Calculated properties

LiLa2RuO6 (No. 14) was studied in hybrid DFT (HSE06), where its calculated band gap equals 2.63 eV. Within DFT (r2SCAN), Fe3AlO6 (No. 148) is found to have a formation energy of -2.06 eV atom⁻¹. Within AFQMC on the volume (with the RPA's size correction and r2SCAN's curve), θ-Al2O3 (C2/m) is found to have an equilibrium volume V0 from auxiliary-field QMC of 9.44 Å³ per atom and a bulk modulus K calculated with AFQMC of 201 GPa. When it is measured, the volume is 9.37 Å³/atom (diffraction). When Al2O3 (corundum, R-3c) is measured, the bulk modulus is 253 GPa (adiabatic). Within hybrid DFT (HSE06), AgAuBr4 (No. 14) is found to have a calculated min. direct gap of 1.46 eV.